Computed values

- Tl2Hg3Te4 [C2/c]: DD-r2SCANH with spin-orbit coupling theoretical band gap Eg 1.16 eV [measured: optical gap = 0.9 eV (at an unstated temperature)]
- hexagonal ScIrGe [P-62m]: r2SCAN calculated density 10.46 g cm⁻³, E_hull (compound itself excluded from the hull) 6 meV per atom, cohesive energy 6.04 eV/atom, density of states at the Fermi level 0.28 per eV per atom
- tetragonal Zn₂SiSe₄ [I-4], temperature: 300: Boltzmann equation in r2SCAN+rVV10 average κL at 300 K (BTE, r2SCAN) 7.41 W/mK, lowest principal lattice thermal conductivity at 300 K from the phonon Boltzmann equation with r2SCAN force constants 6.31 W/mK, lattice thermal conductivity anisotropy ratio κ_max/κ_min at 300 K (BTE, r2SCAN) 1.26, mean ratio of phonon line width to phonon frequency at 300 K (DFT-BTE, r2SCAN) 0.80 %, fraction of the phonon thermal conductivity carried by interband tunneling at 300 K (r2SCAN BTE) 1.00 %
- MAX-phase Zr₂GaC: G₀W₀@r2SCAN excited-electron lifetime at 2 eV from one-shot GW 8.6 fs, G0W0 electron inelastic mean free path at 2 eV 5.1 nm, G0W0 electron inelastic mean free path at 5 eV 0.9 nm, hot-hole lifetime at 2 eV (G0W0) 6.4 fs, inelastic mean free path (IMFP) of 2 eV holes from G₀W₀ 2.0 nm
- Rb2TeSe4 [C2/m]: r2SCAN+rVV10 calculated density 4.57 g cm⁻³, E_hull (compound itself excluded from the hull) -26 meV per atom, cohesive energy 2.89 eV/atom
- orthorhombic Ba₂La₄CuPtO₁₀ [Cmmm]: r2SCAN+U G-modulus 53 GPa, modulus of elasticity in tension 140 GPa
- monoclinic Li₅Ag [C2/m]: r2SCAN magnetic moment 0.00 μB/atom
- rhombohedral RbPrO₂ [R-3m]: r2SCANh total (electronic + ionic) dielectric constant 16.5